First-principles data

TlSe (#216) by DFT (LDA) => volume 35.3 Å3/atom [measured: TlSe (I4/mcm): volume = 28.02 Å³/atom (diffraction)]
Ga$_{6}$TeSe$_{2}$S$_{3}$ (#8) by PBE+D3(BJ) => volume 24.0 Å3/atom